ordered In0.5GaAl0.5O3 (R3), uniaxially strained by +1% along [0001] by GGA-PBEsol (remark: doubtful) → direction-averaged hole mass m_h (harmonic mean) 1.429 m0
2H-SiC by LDA → bulk elastic modulus 229 GPa [expt.: SiC (cubic, F-43m): bulk modulus 225 GPa]
SnGe2N4 (Pm), -0.75% uniaxial strain along [100] by GGA-PBE (remark: doubtful) → direction-averaged hole mass m_h (harmonic mean) 2.079 m0
PdNiGe2 (Pmn21) by PET-OMat-S (machine-learned potential) (remark: without LO-TO splitting) → ω_max(Γ) 254 cm-1
rock-salt BiLu, uniaxially strained by +0.8% along [111] by GGA-PBEsol → V/N 28.9 Å3/atom
InBSb2 (P-4m2), +2% biaxial strain in the (001) plane by GGA-PBE → lattice strain perpendicular to the (001) planes -1.641 %
ordered Hg0.25Cd0.75S0.75Se0.25 (P3m1) by r²SCAN → Hill shear modulus 15.66 GPa, Hill-averaged Young's modulus 43.09 GPa, second-order elastic constant C11 80.10 GPa, second-order elastic constant C12 49.88 GPa, second-order elastic constant C13 42.52 GPa
Zn3S2Se (P3m1), under 3 GPa pressure by GGA-PBEsol → electron effective mass m* 0.15 m0
KCuTiN2 (P-4m2), -0.5% biaxial strain in the (001) plane by GW (G₀W₀@LDA) → computed min. direct gap 2.144 eV
Nb2WZrHfN5 (Imm2) by GGA-PBE → near-Fermi-level density of states (DOS, window half-width ≈ 0.2 eV) 0.350 states/eV per atom
In (R-3m) by GGA-PBEsol → V/N 26.1 Å3/atom [expt.: In (I4/mmm): volume 25.49 Å³/atom (diffraction)]
VCl3 (R-3), biaxially strained by +1.5% in the (0001) plane by LDA (remark: not the ground state) → largest atomic spin magnetic moment 1.725 μB
ordered SnReS3.5Se0.5 (P3m1) by PBE+rVV10L (remark: doubtful: it includes the strain energy of another functional's geometry) → enthalpy of formation -0.18 eV per atom
SrCaTa2O6 (Imm2) by r²SCAN → longest Sr–neighbour distance in the first coordination sphere 3.157 angstrom
CdHgSTe (P3m1), +2% biaxial strain in the (0001) plane by r²SCAN+rVV10 → V/N 30.8 Å3/atom
BiNbLi2S6 (R-3) by MACE-MPA-0 (machine-learned potential) (remark: doubtful: it relaxed to a cell whose proportions differ from the given one's by over 8%) → second-order elastic constant C44 17.20 GPa, VRH Poisson's ratio 0.321, longitudinal sound velocity v_l (polycrystalline) 3.746 km/s, isotropic aggregate V_S 1.924 km/s, Θ_D (elastic) 232.7 K